Calculated properties

Pb3S2Se in P-3m1
functional: HSE06@PBE
calculated band gap: 0.59 eV

InGaCuO4 in R3m, under uniaxial strain of +1.5% in the [11-20] direction, other dimensions fixed
functional: PBEsol
calculated band gap: 0.00 eV

Zn5S3Se2 in R3m
functional: PBE
calculated band gap: 1.34 eV

CSi5N8 in R-3m
functional: HSE06
calculated band gap: 0.72 eV

orthorhombic ZnSiN2 in Pna21, -3% uniaxial strain along [001]
functional: GLLB-SC
calculated band gap: 5.27 eV

Ni3P in P6_3/mmc
functional: revPBE
calculated band gap: 0.00 eV
experimental value: Ni3P (I-4): band gap 0 eV (a metal, no gap)

HfZrO4 in I41/a
functional: HSE06@PBE
calculated band gap: 6.29 eV

Sc2Ge2S5 in P-3m1
functional: HSE06
calculated band gap: 1.36 eV

HfCo2Si in P4/mmm, -1% uniaxial strain along [110]
functional: rev-vdW-DF2
calculated band gap: 0.00 eV

InBAsP in Pmn2_1
functional: HSE06@PBE
calculated band gap: 0.82 eV

Ru3MnO8 in C2/m, +3% biaxial strain in the (001) plane
functional: PBE
calculated band gap: 0.00 eV

TiSn2S6, 2D sheet
functional: TPSS
calculated band gap: 0.69 eV

Ta2VMoS8 in Pmm2
functional: LDA
calculated band gap: 0.00 eV

CoPd2Ni in Pmm2
functional: r2SCAN
calculated band gap: 0.00 eV

WMoS2Se2 in P3m1, -1% uniaxial strain along [11-20]
functional: HSE06@PBE
calculated band gap: 1.17 eV
experimental value: WMoS2Se2 (alloy, P63/mmc): optical gap 1.74 eV (nanostructure, UV-Vis absorbance)

PbSnSTe in R3m, at 1 gigapascals
functional: PBE
remark: doubtful: the gap is so narrow that the bands may be crossed or inverted
calculated band gap: 0.13 eV

GeSi2C3 in P6_3mc, ε_biax = -0.8% in the (11-20) plane
functional: HSEsol
calculated band gap: 2.67 eV

Na2H8AsPO10 in Pm, at 6 gigapascals
functional: HSE06@PBE
calculated band gap: 6.72 eV

YInB2N4 in P2/m
functional: HSE06@PBE
calculated band gap: 3.23 eV

La2NiTiO6 in Fm-3m
functional: PBE
remark: not the ground state
calculated band gap: 0.96 eV

Pb3ZrTi2O9 in P4mm
functional: r2SCAN
calculated band gap: 1.97 eV

YSc2InN4 in Pmm2
functional: PBEsol
calculated band gap: 0.66 eV

Hf2MoN3 in Immm, at 12 GPa
functional: PBE
calculated band gap: 0.00 eV

ferroelectric LiNbO3 in R3c
functional: SCAN
calculated band gap: 3.87 eV
experimental value: optical gap 3.68 eV (direct, stoichiometric composition)